r2SCAN+rVV10 run on Zn+Zr co-substituted rocksalt AlN (cation-site fractions: 8.33% Zn, 8.33% Zr), stress-free, Al40Zn4Zr4N48 SQS supercell, one configuration (remark: not checked against measurements) finished: a = 4.127 Å
HSE06 run on Dy-doped polar orthorhombic Hf0.5Zr0.5O2 (Pca2₁) with Dy on 6.25% of cation sites and charge-compensating vacancies on 1.56% of O sites, stress-free, Hf15Zr15Dy2O63 SQS supercell, one configuration (remark: not checked against measurements) finished: a = 5.271 Å, lattice constant b = 5.063 Å, c-axis lattice constant = 5.102 Å
LDA run on polar orthorhombic HfO2 (space group 29) with a cation-site Ce fraction of 6.25%, (001) film, +3% biaxial strain, one Hf30Ce2O64 SQS (remark: not checked against measurements) finished: a = 5.356 Å, lattice constant b = 5.156 Å, c-axis lattice constant = 4.932 Å
r2SCAN run on cubic AuAl2 intermetallic [Fm-3m] finished: lattice constant a = 6.005 Å [measured: a = 6 Å (face-centred cubic)]
RPBE run on face-centered cubic Rh finished: lattice constant a = 3.854 Å [measured: a = 3.8 Å (fcc)]
r2SCAN+rVV10 run on orthorhombic Pca2₁ ZrO2, (001) thin film under +1% biaxial strain (remark: not checked against measurements) finished: a = 5.323 Å, lattice constant b = 5.111 Å, c-axis lattice constant = 5.052 Å
r2SCAN+rVV10 run on wurtzite ZnO with Mg on 8.33% of the cation sites, stress-free, one quasi-random Zn44Mg4O48 cell (remark: not checked against measurements) finished: a = 3.228 Å, c-axis lattice constant = 5.189 Å
r2SCAN+rVV10 run on zb-Al0.75Sc0.25N:La with La on 4.17% of cation sites, stress-free, Al34Sc12La2N48 SQS supercell, one configuration (remark: not checked against measurements) finished: a = 4.538 Å
PBEsol run on Al-substituted rutile TiO2 (16-f.u. supercell, 2 Al_Ti, 1 oxygen vacancy), most stable structure found, monoclinic Cm, (110) film epitaxially constrained to IrO2, axes referred to ideal rutile with a ≤ b (remark: not checked against measurements; the rutile cell can't hold a distortion that may lower it; for one orientation of the dopants) finished: lattice constant a = 4.471 Å, lattice parameter b = 4.471 Å, c lattice parameter = 3.155 Å, cell volume divided by the number of formula units = 31.52 Å^3, maximum lattice angle deviation from 90° = 1.1 degrees
r2SCAN run on Ga-doped polar orthorhombic Hf0.5Zr0.5O2 (Pca2₁) with Ga on 6.25% of cation sites and charge-compensating vacancies on 1.56% of O sites, (001) film, -2% biaxial strain, one Hf15Zr15Ga2O63 SQS (remark: not checked against measurements) finished: a = 5.158 Å, lattice constant b = 4.937 Å, c-axis lattice constant = 5.136 Å
r2SCAN+rVV10 run on Al0.67Sc0.33N (wurtzite), Y content 16.7% of cation sites, (0001) film, 0% biaxial strain, one Al24Sc16Y8N48 SQS (remark: not checked against measurements) finished: a = 3.404 Å, c-axis lattice constant = 5.007 Å
LDA run on wurtzite GaN with Mg on 4.17% of the cation sites and Ta on 2.08% of the cation sites, stress-free, one quasi-random Ga45Mg2TaN48 cell (remark: not checked against measurements) finished: a = 3.166 Å, c-axis lattice constant = 5.149 Å
r2SCAN+rVV10 run on nonpolar layered hexagonal AlN with its layers held flat and magnesium substituting for 2.08% of the cations and oxygen for 2.08% of the anions, stress-free, Al47MgN47O SQS supercell, one configuration (remark: not checked against measurements) finished: a = 3.292 Å, c-axis lattice constant = 4.140 Å
LDA run on Pca21-phase Hf0.5Zr0.5O2 doped with 3.12% Y and 3.12% Gd (cation-site basis) and containing 1.56% compensating O vacancies (O-site basis), stress-free, Hf15Zr15YGdO63 SQS supercell, one configuration (remark: not checked against measurements) finished: a = 5.210 Å, lattice constant b = 5.013 Å, c-axis lattice constant = 5.043 Å
LDA run on hexagonal wurtzite AlN, (0001) thin film under -2% biaxial strain (remark: not checked against measurements) finished: a = 3.027 Å, c-axis lattice constant = 5.001 Å
r2SCAN+rVV10 run on wurtzite Al0.75Sc0.25N with O on 6.25% of the anion sites and compensating vacancies on 2.08% of the cation sites, stress-free, one quasi-random Al35Sc12N45O3 cell (remark: not checked against measurements) finished: a = 3.221 Å, c-axis lattice constant = 4.999 Å
HSE06 run on wurtzite ZnO:Na (4.17% of cation sites) with compensating O vacancies (2.08% of O sites), stress-free, Zn46Na2O47 SQS supercell, one configuration (remark: not checked against measurements) finished: a = 3.269 Å, c-axis lattice constant = 5.239 Å
r2SCAN+rVV10 run on the 180° domain wall on (100) in tetragonal PbTi0.750Zr0.250O3, one random arrangement of 180 sites finished: single-domain lattice constant a = 3.945 Å, c (single domain) = 4.180 Å
r2SCAN+rVV10 run on CaZrO3 with the perovskite structure, (001) epilayer with -2% biaxial strain, sp. gr. P21/m, pseudocubic a ≤ b (remark: not checked against measurements) finished: lattice constant a = 3.919 Å, lattice parameter b = 3.919 Å, c lattice parameter = 4.059 Å, cell volume divided by the number of formula units = 62.32 Å^3, average bond angle at the anions bridging octahedra = 144.0 degrees, maximum lattice angle deviation from 90° = 2.0 degrees
r2SCAN run on AlN (wurtzite), Gd content 8.33% of cation sites, (0001) film, +2% biaxial strain, one Al44Gd4N48 SQS (remark: not checked against measurements) finished: a = 3.236 Å, c-axis lattice constant = 4.973 Å
r2SCAN+rVV10 run on cubic (zinc blende) GaN with 12.5 cation% substitutional Zn and compensating N vacancies (4.17% of N sites), stress-free, Ga42Zn6N46 SQS supercell, one configuration (remark: not checked against measurements) finished: a = 4.518 Å
r2SCAN run on In-doped polar orthorhombic ZrO2 (Pca2₁) with In on 6.25% of cation sites and charge-compensating vacancies on 1.56% of O sites, stress-free, Zr30In2O63 SQS supercell, one configuration (remark: not checked against measurements) finished: a = 5.285 Å, lattice constant b = 5.080 Å, c-axis lattice constant = 5.114 Å
PBEsol run on zb-GaN:Yb with Yb on 4.17% of cation sites, stress-free, Ga46Yb2N48 SQS supercell, one configuration (remark: not checked against measurements) finished: a = 4.524 Å
r2SCAN run on orthorhombic YNi4Si (yttrium nickel silicide) [Cmmm], in the setting with a < b finished: lattice constant a = 5.0273 Å, lattice parameter b = 8.1213 Å, c lattice constant = 3.9089 Å
r2SCAN run on tetragonal ScSn2 intermetallic [I41/amd] finished: lattice constant a = 4.240 Å, c lattice constant = 31.440 Å [measured: a = 4.233, c = 31.039 Å (293 K)]
PBEsol run on CaHfO3 with the perovskite structure, (001) epilayer with +1% biaxial strain, sp. gr. P21/m, pseudocubic a ≤ b (remark: not checked against measurements) finished: lattice constant a = 4.014 Å, lattice parameter b = 4.014 Å, c lattice parameter = 3.954 Å, cell volume divided by the number of formula units = 63.68 Å^3, average bond angle at the anions bridging octahedra = 146.2 degrees, maximum lattice angle deviation from 90° = 1.9 degrees
r2SCAN+rVV10 run on B1-MgO/B1-BeO (110) superlattice, 4:2 cation-layer sequence, relaxed to zero stress, P21, a_pc ≤ b_pc (remark: not checked against measurements) finished: lattice constant a = 3.907 Å, lattice parameter b = 4.257 Å, c lattice parameter = 4.317 Å, cell volume divided by the number of formula units = 17.92 Å^3, maximum lattice angle deviation from 90° = 3.3 degrees
PBEsol run on zb-AlN:Nd with Nd on 25% of cation sites, stress-free, Al36Nd12N48 SQS supercell, one configuration (remark: not checked against measurements) finished: a = 4.629 Å
r2SCAN run on orthorhombic LiLaGe2 (lithium lanthanum germanide) [Pnma], lattice constants ordered as b < a < c finished: lattice constant a = 7.916 Å, lattice parameter b = 4.011 Å, c lattice constant = 10.916 Å [measured: a = 7.84 Å (single crystal, 200 K, single-crystal X-ray diffraction, on the paper's own axes)]
PBEsol run on wurtzite AlN with Ca on 4.17% of the cation sites and Ge on 4.17% of the cation sites, stress-free, one quasi-random Al44Ca2Ge2N48 cell (remark: not checked against measurements) finished: a = 3.140 Å, c-axis lattice constant = 5.021 Å
PBEsol run on Al-doped polar orthorhombic ZrO2 (Pca2₁) with Al on 6.25% of cation sites and charge-compensating vacancies on 1.56% of O sites, (111) film, +1% biaxial strain, one Zr30Al2O63 SQS (remark: not checked against measurements) finished: a = 5.269 Å, lattice constant b = 5.045 Å, c-axis lattice constant = 5.062 Å
LDA run on Ruddlesden–Popper (RP) compound Ba3Hf2O7, SG I4/mmm, stress = 0, ideal RP axes a ≤ b (remark: this method missed its lab check) finished: lattice constant a = 4.124 Å, lattice parameter b = 4.124 Å, c lattice parameter = 21.445 Å, cell volume divided by the number of formula units = 182.32 Å^3